Simulation summary

Compound	Space group	Case	measured	Theory	Remark	Result
In2O3 (indium(III) oxide)	P-3m1	-	In2O3 (Ia-3): band gap 2.6 eV	PBE+D3(BJ)	-	theoretical smallest direct gap 0.725 eV
In2NP	P3m1	ε_[1-100] = +1.6%, uniaxial	-	DFT-PBEsol	-	density of states within about 0.2 eV of the Fermi level 0.120 states/eV per atom; energy relative to the unstrained cell 1.191 meV/atom; uniaxial stress, positive in tension 1.287 GPa
In7N2P3As2	Imm2	-	-	PW91	-	volume 24.2 Å³ per atom
Ga3AlP4	P-4m2	-	-	PBEsol+D3	-	volume 20.2 Å³ per atom
Cs2SnI6	Fm-3m	-1% uniaxial strain along [001]	-	PBE+D3(BJ)	without LO-TO splitting	top optical phonon 151 cm⁻¹
InAlO3	R32	(0001) in-plane biaxial strain of -0.5%	-	DFT-r2SCAN	-	theoretical smallest direct gap 3.641 eV
MoRuSiGe	Pmm2	-	-	PET-OMat-S (machine-learned potential)	-	energy of formation -0.18 eV per atom
SnSiGe2	Cm	-	-	BLYP	doubtful: it includes the strain energy of another functional's geometry	energy of formation 0.14 eV per atom
rhombohedral aluminium carbide	-	under biaxial strain of +4.5% in the (0001) plane, other dimensions fixed	unstrained Al4C3 (R-3m): band gap 3.0 eV (approximate value)	DFT-HSE06	-	theoretical band gap 2.03 eV
Ti2YScO6	P3m1	at 3 GPa	-	DFT-PBE	-	lattice constant a 3.408 Å; lattice constant c 11.11 Å; density 4.838 g/cm³; mean distance to the nearest neighbour 2.104 Å; shortest distance from Ti to its first shell of neighbours 1.999 Å; longest distance from Ti to its first shell of neighbours 2.069 Å
SnSi4Ge5	I-4m2	-	-	DFT (LDA)	doubtful: the gap is so narrow that the bands may be inverted	mean electron mass 0.28 electron masses
CoNiAl	I4mm	-	-	PET-OMat-S (machine-learned potential)	-	volume 11.5 Å³ per atom
InAlP2	P-4m2	(001) in-plane biaxial strain of +0.8%	-	PET-MAD-S 1.6 (machine-learned potential)	-	volume 23.1 Å³ per atom
cubic sodium tantalum oxide	Pm-3m	ε_[001] = +1.5%, uniaxial	-	SevenNet-0+D3(BJ) (machine-learned potential)	-	lowest optical phonon at the zone centre (negative if imaginary) -118.0 cm⁻¹
InGa3S4	P3m1	-	-	PET-OMat-S+D3(BJ) (machine-learned potential)	-	energy of formation -0.67 eV per atom
cubic perovskite BaMoO3	Pm-3m	-	-	DFT-r2SCAN	-	density of states within about 0.2 eV of the Fermi level 0.392 states/eV per atom
CaCoSi2O6	C2/c	ε_[010] = -1%, uniaxial	unstrained CaCoSi2O6 (C2/c): volume 11.09 Å³/atom (diffraction)	DFT-PBEsol	-	volume 10.9 Å³ per atom
AgAlO2 (silver aluminum oxide)	P6_3/mmc	(0001) in-plane biaxial strain of +1.5%	unstrained AgAlO2 (P63/mmc): volume 11.09 Å³/atom (diffraction)	WC	-	volume 11.4 Å³ per atom
In2PSb	P-4m2	-	-	MACE-MPA-0+D3(BJ) (machine-learned potential)	without LO-TO splitting	top optical phonon 288 cm⁻¹
In2GaAlO6	Cm	ε_[010] = +1.6%, uniaxial	-	DFT-PBE	-	energy relative to the unstrained cell 1.551 meV/atom; uniaxial stress, positive in tension 2.700 GPa
ZnSnP2	Fdd2	I-42d order	ZnSnP2 (I-42d): band gap 1.45 eV (298 K)	HSE06@PBE	-	theoretical band gap 1.83 eV
SnPtS4	P-3m1	-	-	r2SCAN+rVV10	-	mean electron mass 0.45 electron masses
SrCaZr2O6	P4/mmm	-	-	rigid-ion Morse (force field)	-	elastic constant C44 65.51 GPa
Cs2HfVBr6	P-3m1	-	-	PET-OMat-S (machine-learned potential)	-	energy of formation -1.38 eV per atom